Calculated properties

Within PET-OMat-S (machine-learned potential), AuCuSn2 [P-6m2] is found to have a ΔHf of -0.13 eV atom⁻¹.

Within PBE, ordered Hg0.5Zn0.5S0.75Se0.25 [#156] (+1.2% (11-20) biaxial strain) is found to have a ΔE vs. the undeformed cell of 1.809 meV per atom and an average in-plane stress (tensile positive) of 1.065 GPa.

KInSe2 [I-42d] was studied in SevenNet-0 (machine-learned potential), where its V/N equals 33.8 Å3/atom. When KInSe2 (C2/c) is measured, the volume is 31.17 Å³/atom (diffraction).

Within PBE+U, SrFe3Ge4O12 [C2] is found to have a largest atomic spin magnetic moment of 3.750 Bohr magnetons.

1T-HfS2 was studied in GW (G0W0@LDA), where its computed E_gap equals 1.85 eV. In experiments on it, the band gap is 1.96 eV (n-type).

Within LDA, perovskite NiCaH3 is found to have a V/N of 8.2 Å3/atom. Measurements on it find a volume of 8.96 Å³/atom (diffraction).

Within PBE, PtSnS4 [#10] is found to have a directionally averaged hole effective mass (harmonic mean) of 0.484 m0.

ordered Cd0.5Hg0.5S [#156] (+2% uniaxial deformation along [11-20]) was studied in LDA, where its V/N equals 24.5 Å3/atom.